Fe2 Ir1 Ru1 Sn4 Sr2 in C222, no. 21, at the lattice parameters of Sr$_2$IrRuFe$_2$Ge$_4$; r²SCAN; magnetic moment per atom 0.51 μB/atom
Be1 Mn1 O4 Zn2 in I-42m, no. 121, at the lattice parameters of MgBeZn$_2$O$_4$; GGA-PBEsol; magnetic moment per atom 0.62 μB/atom
CrMo2Fe6Si3 in Immm; DFT-LDA; magnetic moment per atom 0.45 μB/atom
As2 Ca1 Ni1 V1 in I-4m2, no. 119; r²SCAN; magnetic moment per atom 0.25 μB/atom
Hf1 S3 Se5 V3 in Pm, no. 6, at the lattice parameters of HfPt$_3$S$_3$Se$_5$; HISS; magnetic moment per atom 0.30 μB/atom
pyrochlore Lu$_2$V$_2$O$_7$; r²SCAN; magnetic moment per atom 0.18 μB/atom [experimental value: net moment 0.176 μB/atom (at 5 K, by magnetisation measurements, on a polycrystal)]
YFeO3 in R-3c, on the lattice of LaFeO3; DFT-LDA; magnetic moment per atom 0.49 μB/atom
Hf2 N4 V1 Zr1 in Pmmm, no. 47; HSE; magnetic moment per atom 0.29 μB/atom
Fe1 Ni1 Pt2 in Cmmm, no. 65; optPBE-vdW; magnetic moment per atom 1.17 μB/atom
cubic BaFeO$_3$, pressurized to 6 GPa; rSCAN; magnetic moment per atom 0.80 μB/atom [experimental value: BaFeO3 (cubic perovskite, Pm-3m) at ambient pressure: saturation moment per atom 0.7 μB (powder, in a saturating field, magnetisation)]
Au7 Rh1 Ti4 in C2/m, no. 12; GGA-PBEsol; magnetic moment per atom 0.28 μB/atom
Br1 Cl5 Cs2 Pu1 in Cm, no. 8; GGA-PBEsol; magnetic moment per atom 0.44 μB/atom
Co1 In4 Ni3 in Im-3m, no. 229; r²SCAN; magnetic moment per atom 0.21 μB/atom
Cd1 Mn2 O6 Ti1 in R3, no. 146; HSE; magnetic moment per atom 0.80 μB/atom
Au7 V1 in Fm-3m, no. 225, at the lattice parameters of VRh$_7$; GGA-PBEsol; magnetic moment per atom 0.42 μB/atom
Ag1 Al3 Fe1 Mn1 in I4/mmm, no. 139; SCAN+rVV10 (remark: doubtful: the cell isn't fully relaxed); magnetic moment per atom 0.89 μB/atom